compound & symmetry & system & functional & remark & calculated band gap [eV] & experiment \\
\hline
Pt3S4Se2 & P-3m1 & +3% biaxial strain in the (0001) plane, other dimensions held & rVV10 & - & 0.00 & - \\
ordered W0.75Mo0.25Se2 & Pmm2 & +1.2% strain applied along the [010] axis & HSE06@PBE & - & 1.30 & - \\
ZrSeTe & - & 2D sheet, uniaxial strain of -0.8% in the sheet plane, transverse to the shortest primitive vector & PBE & - & 0.00 & - \\
wurtzite lithium iodide & - & - & HSE06+D3(BJ) & - & 5.37 & LiI (P63mc): optical gap = 6.12 eV (film, exciton spectrum) \\
Na2O (sodium oxide) & Pn-3m & at the lattice parameters of Ag2O & HSE06 & - & 2.05 & - \\
K2NaGaAs2 & Ibam & -2% biaxial strain in the (001) plane & PBEsol & - & 0.99 & - \\
ordered W0.5Mo0.5S2 & R3m & -1.5% strain applied along the [1-100] axis & GFN1-xTB (tight binding) & doubtful: it relaxed to a cell whose proportions differ from the given one's by over 8% & 1.06 & W0.5Mo0.5S2 (R3m): band gap = 2.2 eV (nanostructure, 1 layer, 295 K, scanning tunnelling spectroscopy) \\
ordered In0.5Ga0.5N & P3m1 & - & HSE06@PBE & - & 1.28 & In0.5Ga0.5N (alloy, wurtzite, P63mc): band gap = 1.75 eV (film, 295 K, optical absorption) \\
ZnO & - & sheet & HSE06 & - & 2.25 & - \\
Pt3In5Al & P3m1 & -1.5% uniaxial strain along [0001], other dimensions held & PBEsol & - & 0.00 & - \\
In2GaAs3 & Cmcm & - & LAK & - & 0.00 & - \\
GeBi4Te7 & P-3m1 & at p = 1 GPa & rev-vdW-DF2 & - & 0.35 & GeBi4Te7 (P-3m1) at ambient pressure: band gap = 0.21 eV (powder, temperature dependence of resistivity in the intrinsic region) \\
LaAgO2 & R-3m & at 10 GPa & HSE06@PBE & doubtful: the step to a band edge, which was taken from another method's bands, may not hold here & 4.27 & - \\
Cd3STe2 & I-4m2 & -1% isotropic strain within the (100) plane & HSE06 & - & 1.34 & - \\
VTaS5 & Pm & at p = 3 GPa & PBEsol & - & 0.00 & - \\
NiPtCoFe & Pmmm & +0.8% isotropic strain within the (010) plane & PBEsol & - & 0.00 & - \\
1T-titanium diselenide & - & at p = 2 GPa & HSEsol & - & 0.00 & TiSe2 (1T, normal state (1x1x1), P-3m1) at ambient pressure: band gap = 0.08 eV (300 K, ARPES) \\
ordered Hf0.25Zr0.75S2 & Pmm2 & - & HSE06@PBE & - & 1.95 & - \\
ordered Ge0.5Si0.5O2 & Cmmm & at the lattice parameters of SnSiO4 & HSE06@PBE & - & 2.89 & - \\
CrNiBa2O6 & P4/mmm & - & r²SCAN & - & 0.00 & - \\
Ge4WZrO8 & P2/m & - & PBEsol & - & 0.00 & - \\
GeCuPF & P4/mmm & at the lattice parameters of SnCuPF & PBEsol & - & 0.00 & - \\
GaS (gallium(II) sulfide) & R-3m & - & PBE+D3(BJ) & - & 1.43 & GaS (3-layer polytype, R-3m): band gap = 2.55 eV (film, room-temperature photoluminescence) \\
MoW2NbSe8 & P-6m2 & -1.5% isotropic strain within the (0001) plane & PBE+D3(BJ) & - & 0.00 & - \\